Within r2SCAN meta-GGA, InGaAl4P6 (space group P3m1, trigonal) (biaxially strained by -2% in the (0001) plane) is found to have a lattice constant a of 3.841 Å, a lattice constant c of 19.43 Å, a density of 3.200 g/cm³, a mean distance to the nearest neighbour of 2.365 Å, a shortest distance from In to its first shell of neighbours of 2.460 Å and a longest distance from In to its first shell of neighbours of 2.541 Å.
TiNb3S8 (space group R3m, rhombohedral) was studied in HSE06+D3(BJ), where its energy of formation equals -1.31 eV per atom.
Zr6GaSi (space group Pm-3, cubic) was studied in DFT (PBEsol), where its energy of formation equals -0.37 eV per atom.
Within DFT (PBEsol), Y2InTaO7 (space group Ama2, orthorhombic) is found to have an elastic Debye temperature of 408.8 K.
Within r²SCAN+D3(BJ), MoVS2Se2 (space group P3m1, trigonal) (remark: without LO-TO splitting) is found to have a top optical phonon of 439 cm⁻¹.
Cu7Al (space group Fm-3m) was studied in r2SCAN meta-GGA, where its density of states within about 0.2 eV of the Fermi level equals 0.250 states/eV per atom.
Within HSE06 hybrid DFT, tungstic oxide (WO3) (space group Pm-3m, cubic) (biaxially strained by +1.2% in the (111) plane) is found to have a volume of 13.7 Å³ per atom. Experimentally, unstrained WO3 (P21/c) has a volume of 13.22 Å³/atom (diffraction).
Ga3Al3P5As (space group P3m1, trigonal) was studied in DFT (PBEsol), where its lowest optical phonon at the zone centre (negative if imaginary) equals 44.04 cm⁻¹, its mean lattice thermal conductivity at 300 K equals 37.88 W/(m K), its lattice thermal conductivity across the c axis at 300 K equals 44.41 W/(m K) and its mean lattice thermal conductivity at 300 K with a single isotope of each element equals 38.58 W/(m K).
Within PET-OMat-S (machine-learned potential), Ruddlesden-Popper Sr3Fe2O6 (space group I4/mmm) (remark: not the ground state; without LO-TO splitting) is found to have a top optical phonon of 626 cm⁻¹.
Within r2SCAN meta-GGA, BeZnCd2SeTe3 (space group Amm2, orthorhombic) is found to have a mean electron mass of 0.13 electron masses.
RbMg4P2As (space group P4/mmm, tetragonal) (uniaxial strain ε = +1.2% along [100]) was studied in DFT (PBEsol), where its energy relative to the unstrained cell equals 0.886 meV/atom and its uniaxial stress, positive in tension equals 0.973 GPa.
Within MACE-MPA-0 (machine-learned potential), NaCeSe2 (space group R-3m, rhombohedral) (remark: without LO-TO splitting) is found to have a top optical phonon of 162 cm⁻¹.
InGaSe2 (space group R3m, rhombohedral) was studied in RS-DDH+SOC, where its calculated band gap equals 1.35 eV.
Lu2Cu2S2TeSe (space group Cm) was studied in MACE-MPA-0 (machine-learned potential) (remark: without LO-TO splitting), where its top optical phonon equals 258 cm⁻¹.
Ag2MnSnSe4 (space group I-42m, tetragonal) (in the Ag2CdSnSe4 lattice) was studied in DFT (PBEsol), where its lowest optical phonon at the zone centre (negative if imaginary) equals 36.95 cm⁻¹.
Pb6CdSTe6 (space group R3m) was studied in GFN1-xTB (tight binding), where its lowest optical phonon at the zone centre (negative if imaginary) equals 32.65 cm⁻¹.
CdInPSe (space group R3m, rhombohedral) (uniaxial strain ε = -4.5% along [0001]) was studied in DFT (PBEsol), where its energy relative to the unstrained cell equals 14.12 meV/atom and its uniaxial stress, positive in tension equals -3.604 GPa.
Ti4C2SbTe (space group P-6m2) was studied in DFT (PBEsol), where its bulk modulus equals 152 GPa.
Within DFT (PBEsol), CuNiSb (space group P4/nmm) (on the lattice of RhNiSb) is found to have a resistivity from phonons at 300 K (in the basal plane) of 17.68 μΩ cm, a resistivity from phonons at 300 K (along c) of 16.86 μΩ cm, an electron-phonon coupling constant λ of 0.372 and an electrons' mean free path at 300 K of 6.288 nm.
elemental sodium (Na) (space group Im-3m, cubic) (-2.25% equibiaxial strain in (111), other strain components zero) was studied in MACE-MPA-0 (machine-learned potential), where its energy relative to the unstrained cell equals 2.240 meV/atom and its mean in-plane stress, positive in tension equals -0.458 GPa.
Within PET-OMat-S (machine-learned potential), Sc3Zr2TiCo6 (space group Cmmm, orthorhombic) (biaxially strained by -1.2% in the (001) plane) (remark: without LO-TO splitting) is found to have a top optical phonon of 276 cm⁻¹.
Ge2Sn7C (space group R3m) was studied in DFT (PBEsol), where its volume equals 28.4 Å³ per atom.
NaBiF4 (space group I41/amd) was studied in SevenNet-l3i5 (machine-learned potential), where its elastic constant C44 equals 23.12 GPa, its Poisson's ratio (Hill average) equals 0.315, its longitudinal speed of sound in a polycrystal equals 3.968 km/s, its transverse speed of sound in a polycrystal equals 2.064 km/s and its elastic Debye temperature equals 281.2 K.
Within DFT-LDA, Na3LiSn2O6 (space group P1, triclinic) (remark: doubtful: the cell and its end members may not have kept one structure) is found to have an energy of mixing from Na2SnO3 and Li2SnO3 in the C2/c structure of 15.47 meV/atom.